DFT (r2SCAN) run on Sc2Se3 (Fddd) finished: G = 35 GPa, Young's modulus = 87 GPa
r2SCAN+rVV10 run on CuGaGeS4 (I-4) finished: G = 32 GPa, Young's modulus = 80 GPa
DFT (r2SCAN) run on Hf2ZrAlN (Cmcm) finished: G = 105 GPa, Young's modulus = 258 GPa
r2SCAN+rVV10 run on Sc6Se2S3 (C2/m) finished: G = 46 GPa, Young's modulus = 117 GPa
r2SCAN+rVV10 run on Li3Au (Fm-3m) finished: G = 10 GPa, Young's modulus = 28 GPa
DFT (r2SCAN) run on Bi2(SeO3)3 (P21/c) finished: G = 21 GPa, Young's modulus = 51 GPa
DFT (r2SCAN) run on Gd(OH)S (P21/m) finished: G = 32 GPa, Young's modulus = 83 GPa
r2SCAN+U run on Mg8V5O16 (P-1) finished: G = 101 GPa, Young's modulus = 247 GPa
DFT (r2SCAN) run on Y4Ti3GeO14 (R-3m) finished: G = 115 GPa, Young's modulus = 290 GPa
r2SCAN+rVV10 run on Zn3Te2S (Cc) finished: G = 28 GPa, Young's modulus = 73 GPa
r2SCAN+rVV10 run on InTe3 (Cmcm) finished: G = 15 GPa, Young's modulus = 39 GPa
r2SCAN+rVV10 run on α-CoSn3 finished: G = 50 GPa, Young's modulus = 120 GPa; vs measured: CoSn3 (phase not stated): Young's modulus 98 GPa
DFT (r2SCAN) run on cubic SrVO3 (Pm-3m) finished: G = 114 GPa, Young's modulus = 288 GPa; vs measured: shear modulus 90 GPa, Young's modulus 224 GPa
DFT (r2SCAN) run on GdAlSi (I41md) finished: G = 62 GPa, Young's modulus = 151 GPa
DFT (r2SCAN) run on SrBi2O(BO3)2 (P63/m) finished: G = 36 GPa, Young's modulus = 92 GPa
DFT (PBEsol) run on Sc3ZrN4 (Cmmm) finished: G = 175 GPa, Young's modulus = 417 GPa
DFT (r2SCAN) run on Li2SmAu3 (P63/mmc) finished: G = 20 GPa, Young's modulus = 55 GPa
r2SCAN+rVV10 run on Co2Al3 (I4/mmm) finished: G = 103 GPa, Young's modulus = 255 GPa
r2SCAN+rVV10 run on AcTe (Fm-3m) finished: G = 21 GPa, Young's modulus = 56 GPa
DFT (r2SCAN) run on SrCa2O3 (Immm) finished: G = 72 GPa, Young's modulus = 176 GPa
DFT (r2SCAN) run on Ba3In4O9 (R32) finished: G = 48 GPa, Young's modulus = 127 GPa
DFT (r2SCAN) run on Mg3CdO4 (Pmn21) finished: G = 41 GPa, Young's modulus = 112 GPa
DFT (r2SCAN) run on Mg3RuO6 (R3) finished: G = 78 GPa, Young's modulus = 202 GPa
r2SCAN+rVV10 run on Ti2Sn3O10 (Cmm2) finished: G = 105 GPa, Young's modulus = 272 GPa
r2SCAN+rVV10 run on ThCu4Al8 (I4/mmm) finished: G = 63 GPa, Young's modulus = 160 GPa
DFT (r2SCAN) run on VMo12Si23 (P1) finished: G = 150 GPa, Young's modulus = 367 GPa
DFT (r2SCAN) run on Ti2Ni (Fd-3m) finished: G = 51 GPa, Young's modulus = 137 GPa
DFT (r2SCAN) run on DyCu4Al8 (I4/mmm) finished: G = 74 GPa, Young's modulus = 184 GPa
DFT (r2SCAN) run on CuInAl4S8 (F-43m) finished: G = 44 GPa, Young's modulus = 114 GPa
DFT (r2SCAN) run on Li2ZnSiS4 (Pna21) finished: G = 23 GPa, Young's modulus = 59 GPa
r2SCAN+rVV10 run on Na2BSO4F3 (P-1) finished: G = 19 GPa, Young's modulus = 47 GPa
DFT (r2SCAN) run on TaOsSi (P-62m) finished: G = 119 GPa, Young's modulus = 314 GPa